Calculations on rhombohedral LuTi5Pt5AuGe6 (space group R3m) with r2SCAN meta-GGA yield a largest atomic moment of 0.83 μB, a magnetisation of 0.00 T, a size of the spin polarisation at Fermi level of 0.00 % and a lead of parallel spins over the best other order of -20 meV per magnetic atom. With r2SCAN meta-GGA, we obtain for hexagonal TiCuGe (space group P-62m) a largest atomic moment of 0.75 μB, a magnetisation of 0.00 T, a size of the spin polarisation at Fermi level of 0.00 % and a lead of parallel spins over the best other order of -50 meV per magnetic atom. Calculations on the (0001) surface of Ta2Mo2O11 (space group R-3m) with the study of adsorption in HSE06+D4 (starting from r2SCAN's structures) yield an adsorption energy of OH by HSE06+D4 of 2.69 eV. With r2SCAN meta-GGA, we obtain for the (10-12) surface of LaNiSnH2 (space group P63/mmc) (another cut, no spin) a surface energy of 1.12 J/m2. With r2SCAN+rVV10, we obtain for rhombohedral RbDyTe2 (space group R-3m) a density of 5.71 g/cm³ and an energy above competing phases of -154 meV/atom. With r2SCAN meta-GGA, we obtain for LiInHfZrS6 (space group C2/c) an electronic permittivity of 6.55. Calculations on trigonal MnAu3Sn4 (space group P-3m1) with r2SCAN meta-GGA yield a volume of 22.4 Å³/atom. Calculations on alpha-GeTe (space group R3m) with HSE06 hybrid DFT yield a calculated band gap of 0.78 eV. When it is measured, the band gap is 0.6 eV (distorted rock salt). Calculations on Pb8Tb18ZnI18 (space group P-3m1) with r2SCAN+rVV10 (remark: 4f moments left out) yield a largest atomic moment of 0.26 μB and a magnetisation of 0.01 T. Calculations on hexagonal SiTe2 (space group P6_3mc) with r2SCAN+D4 yield a net moment of 0.00 μB/atom. Calculations on trigonal MgIr2O6 (space group P321) with r2SCAN meta-GGA yield a shear modulus of 115 GPa and a Young's modulus of 296 GPa. With r2SCAN meta-GGA, we obtain for the point defect v_{Cu}⁰ in tetragonal CuCd2ZnS4 (space group I-42m) (under copper-rich conditions) a defect formation energy of 2.41 eV. With r2SCAN meta-GGA, we obtain for the (113) tetragonal Ir3Pt19Cu2Si12 surface (space group P-42m) (remark: on the IrPt3 side of (113), next to Ir) a barrier to splitting adsorbed CH4 in r2SCAN of 0.41 eV, a barrier to splitting gaseous CH4 in r2SCAN of 0.27 eV, an energy of CH4's fragments side by side in r2SCAN of -0.13 eV and a transition-state energy for splitting CH4 in r2SCAN of 0.27 eV. With GGA-PBEsol, we obtain for rock-salt SnSe (space group Fm-3m) an energy of formation of -0.43 eV/atom. In experiments on SnSe (Pnma), the formation enthalpy is -88.7 kJ/mol (298.15 K). With r2SCAN meta-GGA, we obtain for LiSr2AlSb2Se (space group P2/m) a density of 4.38 g/cm³, an energy above competing phases of 5 meV/atom and a cohesive energy of 3.59 eV/atom. With r2SCAN meta-GGA, we obtain for monoclinic ordered Hg0.5Cd0.5Te0.2S0.8 (space group P2_1) a net moment of 0.00 μB/atom.